DFT results

O4SSr (I41/a, #88) by r²SCAN → atomic volume 12.8 Å3/atom; vs experimental value: O4SSr (Pnma): volume 12.83 Å³/atom (diffraction)
AsFe5N4 (I-4, #82) by r2SCAN+rVV10 → atomic volume 11.9 Å3/atom
Au2Sn2O3 (P-1) by r2SCAN+rVV10 → atomic volume 14.7 Å3/atom
F3V (R-3c, #167) by r2SCAN+U+rVV10 → atomic volume 11.9 Å3/atom; vs experimental value: volume 12.95 Å³/atom (diffraction)
K2MoO3(O2) (P1), no spin by r2SCAN+rVV10 → atomic volume 15.9 Å3/atom
Cu5Se3 (P21, #4) by r2SCAN+rVV10 → atomic volume 16.7 Å3/atom
B2TaZr (Pmn21, #31), no spin by r²SCAN → atomic volume 12.3 Å3/atom
GaIr2Ta (I4/mmm, #139) by PBEsol → atomic volume 14.8 Å3/atom
GaSi (P-1, #2) by r²SCAN → atomic volume 20.2 Å3/atom
LaBiSbO6 (P2/c) by r2SCAN+rVV10 → atomic volume 15.1 Å3/atom
NaNi4O8 (C2/m) by r²SCAN → atomic volume 9.4 Å3/atom
Pb2PoS (R-3m, #166) by r2SCAN+rVV10 → atomic volume 30.9 Å3/atom
Ga5HfO3 (P21/c), no spin by r²SCAN → atomic volume 15.3 Å3/atom
InNi2Sb3 (P-6m2, #187) by r2SCAN+rVV10 → atomic volume 20.9 Å3/atom
CsF40In6N2O4RbSc6 (Pm, #6) by r²SCAN → atomic volume 13.8 Å3/atom
GePtSr2 (Amm2, #38) by r2SCAN+rVV10 → atomic volume 28.1 Å3/atom
LaYIrO5 (P4/m) by r²SCAN → atomic volume 14.0 Å3/atom
VWSi2 (Pmma) by r²SCAN → atomic volume 13.7 Å3/atom
ZnHfMoO6 (P-1) by r²SCAN → atomic volume 11.4 Å3/atom
CaBe(CO3)2 (Pc) by r²SCAN → atomic volume 12.3 Å3/atom
Ca2AlVO6 (P21/c) by r²SCAN → atomic volume 10.2 Å3/atom
B5BaNO7 (P21, #4) by r²SCAN → atomic volume 8.3 Å3/atom
Li2Si2O5·10H2O (Cc, #9) by r2SCAN+rVV10 → atomic volume 9.3 Å3/atom
Co2Sb2O5 (P41212) by r2SCAN+U+rVV10 → atomic volume 13.2 Å3/atom
AlHTe (P21/c, #14) by r2SCAN+rVV10 → atomic volume 21.0 Å3/atom
cubic F3Fe (Pm-3m, #221) by r2SCAN+U → atomic volume 14.3 Å3/atom; vs experimental value: F3Fe (R-3c): volume 12.98 Å³/atom (diffraction)
Mo5O12 (Pbcn) by HSE06 → atomic volume 17.8 Å3/atom
AgCuO2 (C2/m, #12) by HSE06 → atomic volume 13.2 Å3/atom; vs experimental value: AgCuO2 (R-3m): volume 12.39 Å³/atom (diffraction)
In2Rh3Y (P-3m1, #164) by r²SCAN → atomic volume 17.5 Å3/atom
Cd3N4Ti5 (P63/mmc, #194) by r²SCAN → atomic volume 12.8 Å3/atom
AsBr2Cd4P (I-42m, #121) by r2SCAN+rVV10 → atomic volume 29.5 Å3/atom
Ba3Bi4Zn3 (R-3m, #166) by r²SCAN → atomic volume 32.9 Å3/atom